Simulation summary

| Crystal | Space group | Functional | Result | lab value |
|---|---|---|---|---|
| iridium triarsenide (IrAs₃) | Im3̄ | r²SCANh | a 8.483 Å | a = 8.467 Å |
| CsGdHgSe₃ | Cmcm | optB86b-vdW | a 4.279 Å; cell parameter along the b axis 15.808 Å; c-axis length 11.082 Å | a = 4.238, b = 15.73, c = 11.011 Å (153 K, diffraction, on the paper's own axes) |
| AgPd(IO₃)₃ | P1̄ | optB88-vdW | a 7.237 Å; cell parameter along the b axis 8.063 Å; c-axis length 8.595 Å; interaxial angle alpha 63.45 °; β angle 76.29 °; unit-cell parameter γ 82.57 ° | - |
| spinel-type dipotassium tetracyanozincate | - | r²SCAN+rVV10 | a 12.407 Å | a = 12.54 Å (spinel) |
| 2H-stannic sulfide | - | r²SCAN+D4 | a 3.663 Å; c-axis length 6.008 Å | a = 3.62, c = 5.85 Å (CdI2 type) |
| caesium antimony bromide (Cs₃Sb₂Br₉) | P3̄m1 | DFT (PBEsol) | a 7.845 Å; c-axis length 9.653 Å | a = 7.93, c = 9.716 Å |
| Pd₃Si | Pnma | r2SCAN meta-GGA | a 5.860 Å; cell parameter along the b axis 7.543 Å; c-axis length 5.260 Å | a = 5.735, b = 7.555, c = 5.26 Å (diffraction, on the paper's own axes) |
| rhodium monosilicide (RhSi) | P2₁/c | SCAN | a 4.548 Å; cell parameter along the b axis 4.561 Å; c-axis length 5.528 Å; β angle 115.96 ° | a = 4.589, b = 4.573, c = 5.524 Å (powder, on the paper's own axes) |
| LuCoC₂ | Amm2 | r²SCAN+D3 | a 3.411 Å; cell parameter along the b axis 4.432 Å; c-axis length 5.895 Å | a = 3.421, b = 4.488, c = 5.989 Å (295 K, powder X-ray diffraction, on the paper's own axes) |
| CsGdCdSe₃ | Cmcm | PBE0 | a 4.324 Å; cell parameter along the b axis 16.183 Å; c-axis length 11.275 Å | a = 4.278, b = 15.832, c = 11.155 Å (153 K, diffraction, on the paper's own axes) |
| rubidium tetrachloroaurate(III) (RbAuCl₄) | C2/c | RPBE | a 13.273 Å; cell parameter along the b axis 6.367 Å; c-axis length 11.170 Å; β angle 103.12 ° | b = 5.902 Å (crystal structure determination, on the paper's own axes) |
| hexagonal cupric selenide | - | r2SCAN meta-GGA | a 3.984 Å; c-axis length 17.338 Å | a = 3.94, c = 17.25 Å (klockmannite, approximately B18 type, subcell; superstructure a'=12a) |
| CdSc2S4 | Fd-3m | r²SCANh | a 10.769 Å | a = 10.733 Å (spinel) |
| barium orthovanadate (Ba₃V₂O₈) | R3̄m | vdW-DF3-opt2 | a 5.761 Å; c-axis length 21.302 Å | a = 5.78, c = 21.34 Å (single crystal, 298 K) |
| BaLa₂In₂Se₇ | Pbam | vdW-DF2 | a 12.647 Å; cell parameter along the b axis 13.524 Å; c-axis length 4.329 Å | - |
| chalcopyrite cadmium tin diphosphide | I4̄2d | DFT (PBEsol) | a 5.884 Å; c-axis length 11.563 Å | a = 5.902, c = 11.514 Å (chalcopyrite) |
| pyrochlore yttrium dititanate | - | MS2 | a 10.089 Å | a = 10.09 Å (pyrochlore, X-ray diffraction) |
| ZnSc₂S₄ | Fd3̄m | r²SCAN+rVV10 | a 10.456 Å | a = 10.483 Å (spinel) |
| CsTmCdTe₃ | Cmcm | r²SCAN0 | a 4.481 Å; cell parameter along the b axis 17.085 Å; c-axis length 11.752 Å | a = 4.457, b = 16.824, c = 11.696 Å (293 K, diffraction, on the paper's own axes) |
| CeSn₃ | Pm3̄m | r2SCAN meta-GGA | a 4.737 Å | a = 4.721 Å (powder, 293 K, X-ray diffraction) |
| rocksalt rubidium fluoride | - | DFT (PBEsol) | a 5.609 Å | a = 5.63 Å (NaCl structure, x-ray diffraction) |
| distorted rutile molybdenum(IV) oxide | - | DFT (PBE) | a 5.586 Å; cell parameter along the b axis 4.897 Å; c-axis length 5.671 Å; β angle 120.21 ° | a = 4.86, c = 2.79 Å (distorted rutile, rutile-type subcell of distorted form, on the paper's own axes) |
| marcasite-type ruthenium diphosphide | Pnnm | vdW-DF-cx | a 5.120 Å; cell parameter along the b axis 5.889 Å; c-axis length 2.873 Å | a = 5.117, b = 5.891, c = 2.871 Å (diffraction, on the paper's own axes) |
| ErPt3 | Pm-3m | HSEsol | a 4.022 Å | a = 4.05 Å (ordered Cu3Au type) |